Compound, Symmetry, Functional, Mean atomic volume [Å³/atom], observed
TiVCu4Al2, P4/mmm, r²SCAN, 13.2, -
chromium vanadium telluride Cr2VTe4, Cm, r²SCAN, 24.9, -
lithium neptunium chloride Li2NpCl6, P42/mnm, r²SCAN+U, 24.3, -
Cr4GeTe8, F-43m, r²SCAN+rVV10, 27.7, -
lithium actinium platinum silicide LiAcPt2Si2, P-3m1, r²SCAN, 18.7, -
Sc-Ag-Zn compound ScAgZn11, C2/m, r²SCAN, 15.1, -
strontium yttrium iridium oxide SrYIrO6, P-31c, r²SCAN, 15.1, -
C12H12Cu2O4S4, P21/c, r²SCAN+rVV10, 11.5, "volume = 11.95 Å³/atom (100 K, diffraction)"
Ca2FePtO6, P21/c, r²SCAN+U, 11.4, -
C11H22INO2, P21, r²SCAN+rVV10, 8.7, -
calcium silver gallium nitride Ca2AgGaN, P21/m, r²SCAN, 19.7, -
Pd-Pt compound Pd5Pt4, I4/mmm, r²SCAN, 15.2, -